Calculated properties

ordered Pb₂SnS₀.₅Te₂.₅ (No. 156)
functional: HSE06 hybrid DFT
theoretical largest spacing between adjacent energy levels near the Fermi level: 0.924 eV
theoretical gap between the highest occupied and lowest unoccupied levels: 0.924 eV

LuScHfO5 (Cmc21), neutral O vacancy (site 1 of 5), 32-atom cell
functional: r2SCAN meta-GGA
theoretical largest spacing between adjacent energy levels near the Fermi level: 3.086 eV
theoretical gap between the highest occupied and lowest unoccupied levels: 1.546 eV

Mg2Zn4SSe5 (P3m1), Al substituting for Zn (site 4 of 4), 25% Al
functional: HSE06 hybrid DFT
remark: doubtful: the moment doesn't fit the electron count, so bands are partly filled on this k-mesh
theoretical largest spacing between adjacent energy levels near the Fermi level: 1.472 eV
theoretical gap between the highest occupied and lowest unoccupied levels: 0.000 eV
M_tot per cell: 0.778 μ_B
largest atomic spin magnetic moment: 0.161 μ_B

LiSrP (No. 129), tellurium-on-phosphorus substitution (Te_P), sublattice concentration 1/16
functional: mBEEF
theoretical largest spacing between adjacent energy levels near the Fermi level: 1.499 eV
theoretical gap between the highest occupied and lowest unoccupied levels: 0.000 eV

CsGeO₆I (No. 149)
functional: HSE06 hybrid DFT
theoretical largest spacing between adjacent energy levels near the Fermi level: 4.676 eV
theoretical gap between the highest occupied and lowest unoccupied levels: 4.676 eV

RbKPb2As2 (P3m1)
functional: DFT-LDA
theoretical largest spacing between adjacent energy levels near the Fermi level: 0.465 eV
theoretical gap between the highest occupied and lowest unoccupied levels: 0.465 eV

Fr2ZnSe2 (Ibam), Hg substituting for Zn, 1 in 6
functional: B1WC
theoretical largest spacing between adjacent energy levels near the Fermi level: 2.448 eV
theoretical gap between the highest occupied and lowest unoccupied levels: 2.448 eV

Cd₅ZnSe₅Te (No. 143)
functional: DD-PBE0
theoretical largest spacing between adjacent energy levels near the Fermi level: 1.556 eV
theoretical gap between the highest occupied and lowest unoccupied levels: 1.556 eV

skippenite (Bi₂Se₂Te) (No. 166), lutetium-on-bismuth substitution (Lu_Bi), x_Lu = 7.14%
functional: HSE06+D3
theoretical largest spacing between adjacent energy levels near the Fermi level: 1.607 eV
theoretical gap between the highest occupied and lowest unoccupied levels: 1.607 eV
lab value: undoped Bi2Se2Te (alloy, R-3m): band gap 0.25 eV (ARPES at 10-80 K)

2H-YCuO₂
functional: WC
theoretical largest spacing between adjacent energy levels near the Fermi level: 2.664 eV
theoretical gap between the highest occupied and lowest unoccupied levels: 2.664 eV
lab value: YCuO2 (phase not stated): optical gap 3.5 eV

zircon-type ZrSiO₄, tungsten-on-silicon substitution (W_Si), sublattice concentration 1/6
functional: mBJ
theoretical largest spacing between adjacent energy levels near the Fermi level: 3.091 eV
theoretical gap between the highest occupied and lowest unoccupied levels: 1.591 eV
lab value: undoped ZrSiO4 (body-centred tetragonal, I41/amd): band gap 6.5 eV (approximate)

CrGa2AlO6 (R3), Pt substituting for Cr, 1 in 4
functional: DD-r2SCANH
remark: doubtful: the run may have ended in a false, metastable or unconverged electronic or spin state
theoretical largest spacing between adjacent energy levels near the Fermi level: 3.131 eV
theoretical gap between the highest occupied and lowest unoccupied levels: 0.000 eV

cadmium cyanamide (No. 166)
functional: DFT-LDA
theoretical largest spacing between adjacent energy levels near the Fermi level: 2.209 eV
theoretical gap between the highest occupied and lowest unoccupied levels: 2.209 eV

CdAs2 (I4122), Zn substituting for As, 1 in 16
functional: HSE06 hybrid DFT
theoretical largest spacing between adjacent energy levels near the Fermi level: 0.768 eV
theoretical gap between the highest occupied and lowest unoccupied levels: 0.000 eV
lab value: undoped CdAs2 (I4122): band gap 1.0 eV (approximate value, crystalline)

InSnGaF₆ (No. 143)
functional: HSE06 hybrid DFT
theoretical largest spacing between adjacent energy levels near the Fermi level: 3.926 eV
theoretical gap between the highest occupied and lowest unoccupied levels: 3.926 eV

Ra₂ZrSnO₆ (No. 225)
functional: DFT-LDA
theoretical largest spacing between adjacent energy levels near the Fermi level: 3.740 eV
theoretical gap between the highest occupied and lowest unoccupied levels: 3.740 eV